Q: What does PET-OMAD-S (machine-learned potential) give for MoPt2-type Pt2V ((010) plane strained biaxially by -1.5%)?
A: The cell volume per atom is 14 Å³/atom.
In experiments on unstrained Pt2V (Immm), the volume is 14.39 Å³/atom (diffraction).

Q: What does MS0 give for AlGaNP (Pmc2_1) (6 GPa)?
A: The cell volume per atom is 14 Å³/atom.

Q: What does DFT (PBEsol) give for TiZrIn (P63/mmc)?
A: The cell volume per atom is 20 Å³/atom.

Q: What does r2SCAN meta-GGA give for F6HfRbTl (P312)?
A: The cell volume per atom is 21 Å³/atom.

Task: estimate the DFT (PBEsol) result for Ga3InP2Sb2 (P-4m2).
Answer: cell volume per atom 25 Å³/atom

Task: estimate the DFT (PBEsol) result for wurtzite HgS (P63mc).
Answer: cell volume per atom 25 Å³/atom
In experiments on HgS (F-43m), the volume is 25.05 Å³/atom (diffraction).

Task: estimate the DFT-LDA result for rock-salt scandium monoselenide (Fm-3m) ((001) plane strained biaxially by +1%).
Answer: cell volume per atom 19 Å³/atom
Measurements on unstrained ScSe (Fm-3m) find a volume of 20.09 Å³/atom (diffraction).

Q: What does r2SCAN meta-GGA give for BeCd2Zn2Te5 (Imm2)?
A: The cell volume per atom is 30 Å³/atom.

Q: What does LAK give for LuMgNS (P4/mmm)?
A: The cell volume per atom is 16 Å³/atom.

Q: What does DFT-LDA give for Mg3ZnO4 (I-42m)?
A: The cell volume per atom is 11 Å³/atom.

Q: What does DFT-LDA give for CsKZrF6 (P312) (-4.5% biaxial strain in the (10-10) plane)?
A: The cell volume per atom is 20 Å³/atom.

Q: What does SCAN give for WC-type molybdenum monocarbide?
A: The cell volume per atom is 10 Å³/atom.

Task: estimate the PET-OMAD-S+D3(BJ) (machine-learned potential) result for gamma-copper iodide (F-43m).
Answer: cell volume per atom 25 Å³/atom
Experimentally, it has a volume of 29.08 Å³/atom (diffraction).

Task: estimate the r2SCAN+rVV10 result for tin sesquiselenide (Sn2Se3) (C2/m).
Answer: cell volume per atom 26 Å³/atom

Q: What does rVV10 give for O2PbS2SrZn2 (P3m1)?
A: The cell volume per atom is 20 Å³/atom.

Task: estimate the PET-OMat-S (machine-learned potential) result for In4Al3As2Sb5 (R3m).
Answer: cell volume per atom 32 Å³/atom